r²SCAN run on Th4Ge3N2 (C2/m), (31-1) face finished: surface energy = 0.9 J/m2
r2SCAN+U run on tavorite LiCrPO4F, (001) face, on: cation finished: adsorption energy of H2O on a metal or metalloid ion = -1.21 eV
r²SCAN run on B11 AgZr (P4/nmm) finished: shear modulus = 51 GPa, Young's modulus = 133 GPa
r²SCAN run on TaSi (Cmcm) finished: energy of the cheapest swap of two unlike atoms = 3.45 eV
r²SCAN run on Ir2RuSi2 (P-6m2), (10-12) face (remark: perhaps lowered by a distortion) finished: surface energy = 1.3 J/m2
r2SCANh run on BiLu15O16Se8 (Cm) finished: volume = 16 Å³/atom
r2SCAN+rVV10 run on Ga2ZrCl6 (P21/c), neutral Zr vacancy finished: change of the net moment by a vacancy = 0.00 μB
r²SCAN run on MgSrF4 (Cmc2_1) finished: volume = 13 Å³/atom [experiment: MgSrF4 (P21): volume = 13.20 Å³/atom (150 K, diffraction)]
r²SCAN run on W2Ti2C3 (R-3m) finished: volume = 11 Å³/atom
HSE06 with spin-orbit coupling run on AlGaSb2 (R3m) finished: calculated band gap = 0.8 eV
r²SCAN run on GaCuPt6 (Fm-3m), (211) face finished: surface energy = 1.8 J/m2
r²SCAN run on AlGaZnTe4 (I-4) finished: magnetic moment = 0.0 μB/atom